First-principles data

Q: What does DFT (PBE) give for the (100) surface of CoCu4 [C2/m] (14.6 Å film) (remark: doubtful: it includes the strain energy of another functional's geometry)?
A: The surface energy is 1.64 J m⁻².

Task: estimate the rev-vdW-DF2 result for a two-dimensional (2D) nanosheet of In2AsBi [P4mm, tetragonal] (2 layers thick) (remark: doubtful).
Answer: vacuum work function 4.32 eV

Q: What does vdW-DF-C09 give for the MoNTi (110) surface [#109] (t$_{film}$ = 4.4 Å)?
A: The density of states within about 0.2 eV of the Fermi energy is 1.008 states/eV per atom.

Task: estimate the DFT (PBEsol) result for a neutral Sn-on-Hf antisite (8-fold site) in Hf2SnSiO8 [I-4m2] (24-atom cell).
Answer: calculated widest band gap in the vicinity of the Fermi level 2.378 eV and calculated occupied-unoccupied gap 2.378 eV

Q: What does PBEsol0 give for Ge substituting for P in Al3PAs2 [P3m1] (1 in 4)?
A: The calculated widest band gap in the vicinity of the Fermi level is 1.559 eV and the calculated occupied-unoccupied gap is 0.000 eV.

Q: What does DFT-LDA give for a sheet of 1T-SnSe2 [P-3m1] (1 layer)?
A: The cleavage energy is 0.22 J m⁻².

Task: estimate the rev-vdW-DF2 result for a neutral W-on-Se antisite in WSeTe [P-6m2] (24-atom cell, from the pure elements).
Answer: defect formation enthalpy ΔH$_f$ 5.63 eV

As measured, InN (P63mc) has an electron affinity of 5.8 eV (approximate value).
Q: What does DFT-LDA give for the wurtzite InN (11-20) surface [#186] (t$_{film}$ = 3.5 Å)?
A: The electron affinity χ is 4.70 eV.

Task: estimate the DFT (PBEsol) result for a neutral Ga-on-Se antisite in a sheet of GaSe (simulation box of 32 atoms).
Answer: vertical height h between the lowest and highest atoms 3.858 Å, mean outward relaxation of the nearest neighbours around the defect 0.035 Å and greatest distance moved by any host atom 0.830 Å

Task: estimate the DFT (PBEsol) result for InMo$_3$Te$_3$ [#176] (remark: doubtful).
Answer: C$_{44}$ 28.78 GPa, ν$_{VRH}$ 0.248, isotropic aggregate V$_P$ 3.180 km s⁻¹, S-wave velocity of the polycrystalline material 1.841 km s⁻¹ and Debye temperature from elastic wave velocities 210.0 K

Q: What does DFT (PBEsol) give for the CoFe (110) surface [#221] (t$_{film}$ = 11.9 Å)?
A: The density of states within about 0.2 eV of the Fermi energy is 0.682 states/eV per atom, the DOS spin polarization near E$_F$ is -53.48 % and the maximum site-projected spin moment is 2.826 μ_B.

Q: What does DFT (PBE) give for O replacing N in Ge$_2$N$_4$Si [#122] (sublattice concentration 1/16)?
A: The M$_{tot}$ per cell is 0.925 μ_B and the maximum site-projected spin moment is 0.294 μ_B.

When Ge2Ti (Fddd) is measured, the volume is 15.97 Å³/atom (diffraction).
Q: What does PET-OMat-S (machine-learned potential) give for C54 Ge$_2$Ti?
A: The atomic volume is 16.2 Å³ per atom.

Q: What does DFT (PBEsol) give for ordered Li$_2$Sr$_{0.5}$Ca$_{0.5}$Nb$_2$O$_7$ [#38]?
A: The atomic volume is 11.5 Å³ per atom.

Q: What does MACE-MPA-0 (machine-learned potential) give for a neutral Te-site vacancy in SeTeZr [#156] (27-atom supercell, referenced to the pure elements) (remark: doubtful: it includes the strain energy of another functional's geometry)?
A: The defect formation enthalpy ΔH$_f$ is 1.43 eV.

Task: estimate the r2SCAN meta-GGA result for Cu replacing Mg in a sheet of I$_2$Mg (sublattice concentration 1/12).
Answer: M$_{tot}$ per cell 1 μ_B and maximum site-projected spin moment 0.384 μ_B

Q: What does SevenNet-0 (machine-learned potential) give for MgSnGeSiN4 [P1]?
A: The atomic volume is 13.0 Å³ per atom.

Q: What does DFT (PBEsol) give for the (010) surface of TiB [Pnma] (9.1 Å film)?
A: The density of states within about 0.2 eV of the Fermi energy is 0.615 states/eV per atom.

Task: estimate the HSE06@PBE result for the AlAsIn$_2$P$_2$ (11-20) surface [#156] (t$_{film}$ = 8.3 Å).
Answer: calculated E$_g$ 2.01 eV

Q: What does r2SCAN meta-GGA give for the Al$_2$NbRu$_4$Ti (10-10) surface [#166] (t$_{film}$ = 5.0 Å)?
A: The vacuum work function is 4.17 eV.

Q: What does DFT (PBEsol) give for the Al$_6$Co$_2$RhRu$_3$ (100) surface [#10] (t$_{film}$ = 18.6 Å)?
A: The average distance from each atom to its closest neighbor is 2.504 Å, the slab thickness between the outermost nuclei is 16.71 Å and the shortest nearest-neighbor distance is 2.441 Å.

As measured, BAs (F-43m) has a band gap of 1.8 eV (approximate value).
Q: What does DFT-LDA give for cubic BAs [F-43m]?
A: The calculated E$_g$ is 1.20 eV.

Task: estimate the DFT (PBE) result for HfO$_8$Si$_2$Sn [#2].
Answer: harmonic mean of the directional hole effective masses 1.752 m_0 and mixing enthalpy with respect to P21/c SnSiO$_4$ and P21/c HfSiO$_4$ 2.894 meV atom⁻¹

Q: What does optB88-vdW give for GaIn$_2$Se$_4$ [#156]?
A: The density of states within about 0.2 eV of the Fermi energy is 0.438 states/eV per atom.

Q: What does r2SCAN meta-GGA give for SnW3O8 [Immm]?
A: The theoretical density is 9.630 g cm⁻³, the average distance from each atom to its closest neighbor is 1.997 Å, the cell parameter a is 5.866 Å, the cell parameter along the b axis is 6.751 Å, the lattice parameter c is 6.950 Å and the mean bond length at the Sn site for 6-fold coordination is 2.084 Å.

Task: estimate the rev-vdW-DF2 result for a sheet of BiSbSe3 [R3m] (1 layer).
Answer: ionisation energy 5.85 eV

Q: What does RPBE give for Bi replacing Se in HgMg$_2$S$_2$Se [#156] (sublattice concentration 1/4) (remark: doubtful: the moment doesn't fit the electron count, so bands are partly filled on this k-mesh)?
A: The M$_{tot}$ per cell is 0.555 μ_B and the maximum site-projected spin moment is 0.223 μ_B.

Q: What does DFT (PBEsol) give for a thin (111)-oriented layer of Fe$_3$Pt (ca. 9 Å thick)?
A: The magnetic moment is 2.22 μB/atom.

Q: What does DFT-LDA give for the (110) surface of rock-salt HfC [Fm-3m] (11.3 Å film)?
A: The calculated E$_g$ is 0.00 eV.

When CaO (Fm-3m) is measured, the mean surface energy is 1.31 J/m² (heat of solution).
Q: What does WC give for the B1 CaO (001) surface (t$_{film}$ = 19.4 Å) (remark: doubtful: it includes the strain energy of another functional's geometry)?
A: The surface energy is 0.75 J m⁻².

Q: What does DFT (PBEsol) give for wurtzite-derived N$_2$SiZn?
A: The atomic volume is 10.3 Å³ per atom.

Task: estimate the optB88-vdW result for the O$_3$SrZr (100) surface [#62] (t$_{film}$ = 5.8 Å) (remark: doubtful: it includes the strain energy of another functional's geometry).
Answer: surface energy 1.41 J m⁻²